First-principles data

| Compound | Symmetry | System | Theory | Remark | Result | measured |
|---|---|---|---|---|---|---|
| MoZr<sub>4</sub>C<sub>5</sub> | R-3m | +0.8% uniaxial strain along [0001] | GGA-PBEsol | - | density of states within about 0.2 eV of the Fermi level 0.245 states/eV per atom; energy relative to the unstrained cell 0.870 meV/atom; uniaxial stress, positive in tension 3.066 GPa | - |
| CrMn2Ni3P3 | Amm2 | -1% biaxial strain in the (010) plane | GGA-PBEsol | - | longest distance from Mn to its first shell of neighbours 2.657 Å; strain normal to the (010) plane 1.443 % | - |
| LuRbSe<sub>2</sub> | R-3m | +1.5% uniaxial strain along [0001] | SevenNet-0+D3(BJ) (machine-learned potential) | - | lowest optical phonon at the zone centre (negative if imaginary) 62.21 cm⁻¹ | - |
| GaMn<sub>3</sub>Li<sub>2</sub>O<sub>8</sub> | R-3m | - | GGA-PBEsol | - | volume 9.6 Å³ per atom | - |
| Pb4Sn3Te7 | C2/m | +1% uniaxial strain along [100] | GGA-PBE | - | energy relative to the unstrained cell 0.881 meV/atom; uniaxial stress, positive in tension 0.823 GPa | - |
| CdPbSeTe | R3m | - | RPBE | - | volume 30.8 Å³ per atom | - |
| AlGa<sub>3</sub>InP<sub>5</sub> | R3m | - | r²SCAN | - | hole mass (harmonic mean over directions) 0.317 m_e | - |
| ReWS<sub>2</sub>Te<sub>2</sub> | P3m1 | - | rVV10 | - | volume 21.9 Å³ per atom | - |
| AlScYN<sub>3</sub> | P3m1 | - | PET-OMAD-S (machine-learned potential) | - | bulk modulus 196 GPa | - |
| Pb<sub>2</sub>SSe | P-4m2 | - | LAK | - | formation energy -0.54 eV per atom | - |
| Sn<sub>5</sub>S<sub>4</sub>Se | I4/mmm | on the lattice of Pb5S4Se | DFT-LDA | - | mean distance to the nearest neighbour 2.872 Å; mean distance from the Sn site to its 6 nearest neighbours 2.946 Å | - |
| CdSe | - | isolated sheet | r²SCAN | - | calculated smallest direct gap 1.651 eV | - |
| CdHg3Cl8 | P-42m | - | PBEsol+D3(BJ) | - | calculated smallest direct gap 1.700 eV | - |
| TaSiC<sub>2</sub> | P6<sub>3</sub>mc | - | GGA-PBEsol | - | volume 12.2 Å³ per atom | - |
| antifluorite K<sub>2</sub>Se | - | +1.5% biaxial strain in the (001) plane | GGA-PBEsol | - | density 2.315 g/cm³; mean distance to the nearest neighbour 3.321 Å; shortest distance from Se to its first shell of neighbours 3.321 Å; longest distance from Se to its first shell of neighbours 3.321 Å; strain normal to the (001) plane -1.017 % | unstrained K2Se (Fm-3m): density = 2.3 g/cm³ |
| Zn<sub>5</sub>Cd<sub>5</sub>S<sub>2</sub>Te<sub>8</sub> | Cm | - | GGA-PBEsol | doubtful: the gap is so narrow that the bands may be inverted | mean electron effective mass 0.07 electron masses | - |
| Ba2SrCaTi4O12 | I4/mmm | +1% biaxial strain in the (110) plane | rigid-ion Morse (force field) | - | volume 12.4 Å³ per atom | - |
| BaCl<sub>2</sub> | Pnma | -0.75% biaxial strain in the (100) plane | GGA-PBEsol | - | energy relative to the unstrained cell 0.662 meV/atom; mean in-plane stress, positive in tension -0.449 GPa | - |
| CuAu-ordered GaAlN<sub>2</sub> | - | - | PW91 | - | mean electron effective mass 0.24 electron masses | - |
| CuPt-ordered In<sub>2</sub>AsSb | - | +1.2% shear strain between [1-100] and [11-20] | GGA-PBE | - | energy relative to the unstrained cell 0.292 meV/atom; shear stress 0.233 GPa | - |
| V<sub>3</sub>CaRbO<sub>9</sub> | P-6c2 | - | PBE+U | - | lattice constant a 7.495 Å; lattice constant c 10.93 Å | - |
| Zn<sub>2</sub>HgCdS<sub>4</sub> | P3m1 | at 6 GPa | GGA-PBE | - | hole mass (harmonic mean over directions) 0.351 m_e | - |
| Zn<sub>3</sub>Ni<sub>12</sub>Sm<sub>2</sub>Tb | P6/mmm | - | GGA-PBE | - | volume 14.3 Å³ per atom | - |
| AlGaNSb | P-6m2 | - | GGA-PBE | - | volume 21.0 Å³ per atom | - |
| InCu<sub>2</sub>ScO<sub>4</sub> | P-3m1 | -3% biaxial strain in the (0001) plane | GGA-PBE | - | strain normal to the (0001) plane 1.722 % | - |
| NiMnCa<sub>2</sub>O<sub>6</sub> | P4/mmm | - | GGA-PBEsol | - | density 4.731 g/cm³; mean distance to the nearest neighbour 1.984 Å; lattice constant a 3.731 Å; lattice constant c 7.307 Å; mean distance from the Ni site to its 6 nearest neighbours 1.855 Å | - |
| Ni<sub>3</sub>Pd<sub>3</sub>FeMn | P4mm | - | MACE-MPA-0 (machine-learned potential) | - | volume 13.3 Å³ per atom | - |
| Cd<sub>5</sub>S<sub>3</sub>Se<sub>2</sub> | R3m | +1% biaxial strain in the (0001) plane | DFT-LDA | - | mean electron effective mass 0.06 electron masses | - |
| Hg<sub>2</sub>Sr | P6/mmm | - | PET-MAD-S 1.6 (machine-learned potential) | - | bulk modulus 32 GPa | - |
| TiHg<sub>2</sub>Se<sub>4</sub> | I-4 | - | PET-OMAD-S (machine-learned potential) | - | formation energy -0.47 eV per atom | - |
| periclase (MgO) | - | - | PBE+D3(BJ) | - | shear modulus (Hill average) 129.2 GPa; Young's modulus (Hill average) 305.2 GPa; elastic constant C11 302.8 GPa; elastic constant C12 87.77 GPa; elastic constant C44 146.1 GPa | shear modulus = 130.8 GPa (periclase, single crystal, 298 K, Hill average from single-crystal moduli), Young's modulus = 310 GPa (at room temperature, on a single crystal), C11 = 286 GPa (periclase, single crystal, 298 K), C12 = 95 GPa (periclase, single crystal), C44 = 156.13 GPa (single crystal, 298 K) |
| SiGe<sub>5</sub>N<sub>8</sub> | Pm | - | GGA-PBE | - | lattice constant a 8.034 Å; lattice constant b 3.078 Å; lattice constant c 8.049 Å; density 4.843 g/cm³; mean distance to the nearest neighbour 1.819 Å; β of the conventional cell 119.9 ° | - |